Calculated properties

With r2SCAN meta-GGA, we obtain for Ag₈In₂Sb (C2/m) a ΔEf of 0.1 eV atom⁻¹.
Calculations on MgZnO2 (R-3m) with MACE-MPA-0 (machine-learned potential) yield an E − E(Cm) of 36.23 meV/atom.
With HSE06 hybrid DFT, we obtain for KFeO₃ (R3̄) a calculated band gap of 2.3 eV.
With r2SCAN meta-GGA, we obtain for VIrGe (P4̄2m) a DOS within ~0.4 eV of EF of 0.286 states/eV per atom, a G_VRH of 70.93 GPa, a Young's modulus E in the Hill approximation of 189.8 GPa, an elastic tensor component C11 of 277.2 GPa, an elastic tensor component C12 of 163.0 GPa and an elastic tensor component C13 of 153.1 GPa.
With DFT (PBEsol), we obtain for Ag₂SnSe₃ (Cmc2₁) (biaxial ε∥ = -1.5%, (001) plane) a ΔE vs. the undeformed cell of 2.767 meV/atom and an average in-plane stress (tensile positive) of -1.062 GPa.
Calculations on ordered In₀.₆Al₀.₄P (C2/m) (biaxial ε∥ = -1.2%, (001) plane) with PET-OMat-S (machine-learned potential) yield a ΔE vs. the undeformed cell of 2.638 meV/atom and an average in-plane stress (tensile positive) of -1.853 GPa.
With HSE06 hybrid DFT, we obtain for SrPd₂Si₂ (P4/nmm) (sheared by +1.12% between the [001] and [110] axes) a DOS within ~0.2 eV of EF of 0.365 states/eV per atom.
With HSE06 hybrid DFT, we obtain for LuB12 (Fm-3m) a V/N of 8 Å3/atom.
With RS-DDH, we obtain for C₅H₆N₄O (P2₁) a calculated direct gap Eg,dir of 4.657 eV.
With PET-OMat-S (machine-learned potential), we obtain for SrMgZn₂In₂ (P3̄m1) a ΔEf of -0.2 eV atom⁻¹.
Calculations on TaNb2Mo8 (C2/m) (+2% biaxial strain in the (001) plane, other dimensions held) with HSE06 hybrid DFT yield a DOS within ~0.4 eV of EF of 0.415 states/eV per atom, a ΔE vs. the undeformed cell of 21.86 meV/atom and an average in-plane stress (tensile positive) of 10.51 GPa.
With r2SCAN meta-GGA, we obtain for lutetium oxide (Cmcm) a ΔEf of -3.8 eV atom⁻¹. When Lu2O3 (Ia-3) is measured, the formation enthalpy is -449.8 kcal/mol (298 K).
Calculations on ordered Ba₁.₅Ca₀.₅HfS₄ (P3̄m1) with DFT (PBEsol) yield a harmonic average of the effective mass of holes over crystal directions of 0.803 m_0.
With DFT (PBEsol), we obtain for InGa₅P₃As₃ (Pmm2) a G_VRH of 43.95 GPa, a Young's modulus E in the Hill approximation of 109.8 GPa, a Poisson's ratio νH in the Hill approximation of 0.249, an estimated Vickers hardness (empirical correlation) of 6.636 GPa and a polycrystalline longitudinal sound velocity of 5.201 km s⁻¹.
Calculations on KSeO4 (P-1) (+2.25% uniaxial strain along [100]) with r2SCAN meta-GGA (remark: doubtful: it relaxed to a cell whose proportions differ from the given one's by over 8%) yield a ΔE vs. the undeformed cell of 0.234 meV/atom and a uniaxial stress σ (positive in tension) of 0.330 GPa.
With DFT-LDA, we obtain for KRhBr₆ (R3̄) (remark: doubtful: a missing or small moment may come from starting with too little spin, or none) a DOS within ~0.2 eV of EF of 1.081 states/eV per atom.
With r2SCAN meta-GGA, we obtain for CoNiGeSi (Pm) (-1% biaxial strain in the (001) plane) a lattice constant a of 5.111 Å, a length of lattice vector b of 3.252 Å, a cell length c of 5.894 Å, a crystal density of 7.402 g/cc, a mean distance to the closest neighbouring atom of 2.277 Å and a shortest center-to-vertex distance in the Si coordination polyhedron of 2.235 Å.
Calculations on a sheet of B2NSb with r2SCAN meta-GGA (remark: without LO-TO splitting) yield an ω_max(Γ) of 1129 1/cm.
Calculations on Bi4SeTe5 (Imm2) with r2SCAN meta-GGA yield a ΔEf of -0.1 eV atom⁻¹.
Calculations on NbWPt₂Te₈ (Pmm2) with PET-OMat-S (machine-learned potential) (remark: doubtful: it includes the strain energy of another functional's geometry) yield a ΔEf of -0.2 eV atom⁻¹.
With DFT (PBEsol), we obtain for KZnCoH₆ (P312) a K0 of 41 GPa.
With HISS, we obtain for TaAs (I41md) a V/N of 17 Å3/atom.
Calculations on ordered Ba₀.₅Ca₀.₅MoO₄ (I4̄) with DFT (PBEsol) (remark: without LO-TO splitting) yield an ω_max(Γ) of 885 1/cm.
With MACE-MPA-0 (machine-learned potential), we obtain for V₂Ag₅ (I4/mmm) (remark: doubtful: it relaxed to a cell whose proportions differ from the given one's by over 8%) a K0 of 88 GPa.
Calculations on BaZrO3 (R-3) with DFT (PBEsol) yield an elastic tensor component C44 of 37.24 GPa, a Poisson's ratio νH in the Hill approximation of 0.327, a polycrystalline longitudinal sound velocity of 5.325 km s⁻¹, a polycrystalline shear wave velocity of 2.702 km s⁻¹ and a θD^el of 357.0 K. Experiment gives BaZrO3 (Pm-3m) a Poisson's ratio of 0.31 and a Debye temperature of 544 K (from elastic constants, ultrasonic pulse echo).
With rev-vdW-DF2, we obtain for A7 phosphorus (uniaxially strained by +1% along [11̄00]) a DOS within ~0.2 eV of EF of 0.138 states/eV per atom, a ΔE vs. the undeformed cell of 0.566 meV/atom and a uniaxial stress σ (positive in tension) of 1.012 GPa.
With HSE06 hybrid DFT, we obtain for Co₂NiSn (P4/mmm) (remark: without LO-TO splitting) an ω_max(Γ) of 255 1/cm.
With DFT (PBEsol), we obtain for In₄CaBi₂ (C2/m) a ΔEf of -0.2 eV atom⁻¹.
Calculations on AgHg₂InSe₄ (C2) with PET-MAD-S 1.6 (machine-learned potential) yield a V/N of 29 Å3/atom.
With r2SCAN meta-GGA, we obtain for Hf₂PdO (Cmcm) a DOS within ~0.2 eV of EF of 0.298 states/eV per atom.
With DFT (PBEsol), we obtain for Pd5Cu (Cmmm) a V/N of 14 Å3/atom.
With HSE06+D3, we obtain for ordered HfSe₁.₂₅S₀.₇₅ (Pm) (Pm configuration, 33% heteroatomic pairs) a crystal density of 6.734 g/cc, a mean distance to the closest neighbouring atom of 2.585 Å, a lattice constant a of 6.393 Å, a length of lattice vector b of 3.691 Å, a cell length c of 12.77 Å and a conventional unit-cell parameter β of 99.56 deg.